crystal; space group; system; experimental value; theory; remark; result
Ca4Mg3H14 (calcium magnesium hydride); P-62m, hexagonal; -; -; r²SCAN; -; "energy to give off H2 0.79 eV per molecule; mass that the first step gives off as H2 2.45 %"
BeGe2Sb2; C2/m; -; -; r²SCAN; -; bulk modulus 60 GPa
LiYVO4 (lithium yttrium vanadium oxide); Pbcm, orthorhombic; -; -; r²SCAN+U; -; bulk modulus 130 GPa
LiBeAs (lithium beryllium arsenide); P4/nmm, tetragonal; -; -; r²SCAN; -; bulk modulus 57 GPa
W2Au3P5 (tungsten gold phosphide); P2_1/m, monoclinic; -; -; r²SCAN+rVV10; -; "density 11.48 g/cm³; energy above competing phases 205 meV/atom; cohesive energy 4.67 eV/atom; states at Fermi level 0.27 per eV per atom"
Ag2PbCdTe4 (silver lead cadmium telluride); I-4, tetragonal; -; -; r²SCAN+rVV10; -; formation energy -0.17 eV per atom
FeNbO2F4; P3m1, trigonal; -; -; r²SCAN+U+rVV10; -; volume 15.6 Å³ per atom
PdHfO4 (palladium hafnium oxide); Cmmm, orthorhombic; -; -; r²SCAN; -; net magnetic moment 0.00 μB per atom
ThTe2I2; C2/m, monoclinic; (001) surface; -; r²SCAN+rVV10; -; surface energy 0.12 J/m²
Cs2IF; R-3m; (10-11) surface; -; r²SCAN; -; surface energy 0.13 J/m²
Bi2Se3 (bismuth selenide); P2_1/m, monoclinic; -; Bi2Se3 (R-3m): volume 28.38 Å³/atom (diffraction); r²SCAN+rVV10; -; volume 30.6 Å³ per atom
Na4CdFe2SnO8; C2/m, monoclinic; -; -; HSE06; -; theoretical band gap 3.24 eV
tetragonal FeS; -; double counting: fixed, bands: r2scan, kelvin: 600; -; r²SCAN+DMFT at 600 K with a fixed double counting; -; magnetic ions' share of the states at the poorer edge of the gap by DMFT, taken as 0 if there is no gap or a wide band sets it 0.00 %
Zr6MnTe2 (zirconium manganese telluride); P-62m, hexagonal; double counting: fixed, bands: r2scan, kelvin: 600; -; r²SCAN+DMFT at 600 K with a fixed double counting, paramagnetic; -; "paramagnet's gap by DMFT 0.0 eV; mass enhancement by DMFT 1.28; electronic heat capacity coefficient γ by DMFT, per formula unit 41.7 mJ/(mol K²); lasting local moment by DMFT 0.84 μB; instantaneous local moment by DMFT 2.11 μB"
SbB2O3F3; P2_1, monoclinic; -; -; r²SCAN+rVV10; -; "density 3.86 g/cm³; energy above competing phases 4 meV/atom; cohesive energy 5.50 eV/atom"
CoNb8Si2Te8; C2; -; -; r²SCAN+rVV10; the magnetic order is undecided; "largest atomic moment 1.75 μB; magnetisation 0.04 T; size of the spin polarisation at Fermi level 29 %; lead of parallel spins over the best other order 3 meV per magnetic atom"
MnCoRu4Sn2 intermetallic; P4/mmm, tetragonal; -; -; r²SCAN; -; volume 14.9 Å³ per atom
Cs5AuSn4 intermetallic; I-4, tetragonal; (101) surface; -; r²SCAN; may be polar; surface energy 0.21 J/m²
Zn3AlSb3; P3; -; -; r²SCAN+rVV10; -; "density 5.89 g/cm³; energy above competing phases 46 meV/atom; cohesive energy 2.51 eV/atom; states at Fermi level 0.12 per eV per atom"
In2Ge3N4; R-3m, rhombohedral; -; -; r²SCAN; -; net magnetic moment 0.00 μB per atom
CuSe2O5; C2/c, monoclinic; -; -; r²SCAN+U+rVV10; -; net moment per magnetic atom with spins free to turn 0.00 μB
Ga5BiP4 (gallium bismuth phosphide); Pca2_1, orthorhombic; -; -; r²SCAN+rVV10; -; formation energy -0.37 eV per atom
ZnCoO2; Pmn21; -; -; r²SCAN+U; -; bulk modulus 148 GPa
NaNbN2 (sodium niobium nitride); R-3m, rhombohedral; type: chalcopyrite; -; the RPA on a second structure type (on r²SCAN's orbitals); -; "relative energy of the chalcopyrite form by the RPA 79 meV per atom; absolute RPA energy difference from the chalcopyrite form 79 meV per atom"
ScWCu2C; C2/m; -; -; r²SCAN; -; volume 13.2 Å³ per atom
NiMo6Te6; C2/m; -; -; r²SCAN+rVV10; -; volume 24.4 Å³ per atom
Ru4O9 (ruthenium oxide); C2/c, monoclinic; -; -; r²SCAN; -; "shear modulus 98 GPa; Young's modulus 253 GPa"
BiMg3O5 (bismuth magnesium oxide); Pnnm, orthorhombic; -; -; r²SCAN+rVV10; -; formation energy -2.35 eV per atom
orthorhombic CoSe2; -; -; density 7.23 g/cm³ (marcasite, from X-ray cell); r²SCAN+rVV10; -; "density 6.99 g/cm³; cohesive energy 3.83 eV/atom; states at Fermi level 0.291 per eV per atom"
VSnAs2; P21; -; -; r²SCAN+rVV10; -; "largest atomic moment 1.67 μB; magnetisation 0.00 T; size of the spin polarisation at Fermi level 0.00 %"
Ba2(AsO4)F; C2/m, monoclinic; -; -; r²SCAN; -; formation energy -2.81 eV per atom
Fe3Ni8; C2/m; -; -; r²SCAN; -; bulk modulus 208 GPa